Computed values

| formula | space group | system | method | remark | result | experiment |
|---|---|---|---|---|---|---|
| Ag3Sn | Pmm2 | - | PBEsol | doubtful | avg. Fermi velocity v_F 9.499 10⁵ m/s | - |
| tetragonal MgCdZn2O4 | #119 | - | LDA | - | C13 134.3 GPa; C33 316.6 GPa; C44 82.33 GPa; polycrystalline Poisson's ratio ν (Hill average) 0.308; v_L (polycrystal) 6.656 km/s; shear sound speed (polycrystalline) 3.506 km/s | - |
| cubic nickel digermanide (NiGe2) | #225 | at the lattice parameters of NiSi2 | OFR2 | - | net magnetic moment μ 0.00 μB per atom | - |
| monoclinic Ag3ScIn2Se6 | #12 | - | PBEsol | - | reciprocal of the direction-averaged inverse hole effective mass 0.705 m0; Γ-point frequency of the computational cell's topmost phonon branch 267.5 cm^-1; excess enthalpy over a mechanical mixture of R-3m AgScSe2 and R-3m AgInSe2 19.23 meV per atom | - |
| trigonal Ga2AlN3 | #156 | uniaxial strain ∥ [0001]: +2% | vdW-DF3-opt1 | - | calculated E_gap 2.09 eV | Ga2AlN3 (alloy, P63mc): band gap 4.09 eV (film, photoluminescence peak) |
| InTaF6 | R-3 | - | r2SCAN | - | average high-frequency dielectric constant 2.035; direction-averaged n(0) 1.427; refractive index difference n_e − n_o 0.000 | - |
| tetragonal Hf2RhAu3 | #99 | - | LAK | - | N(E) within ~0.2 eV of E_F 0.410 states/eV per atom | - |
| rhombohedral MgAcSiBr | #166 | - | r2SCAN+D3(BJ) | - | V/N 30.5 Å^3/atom | - |
| SC16 GaAs | Pa-3 | - | r2SCAN50 | - | V/N 20.4 Å^3/atom | GaAs (F-43m): volume 22.59 Å³/atom (diffraction) |
| LiY4Zn2Al | R-3m | - | PET-OMAD-S (machine-learned potential) | - | frequency of the lowest Γ-point optical mode (negative values denote imaginary frequencies) 75.91 cm^-1 | - |
| ScVF6 | Fm-3m | - | PBEsol | - | bulk elastic modulus 106 GPa | - |
| rhombohedral KCoTe2 | #160 | - | PET-OMat-S (machine-learned potential) | - | modulus of rigidity (Hill average) 19.34 GPa; VRH Young's modulus 49.38 GPa; C11 69.49 GPa; C12 23.39 GPa; C13 22.70 GPa; C33 56.25 GPa | - |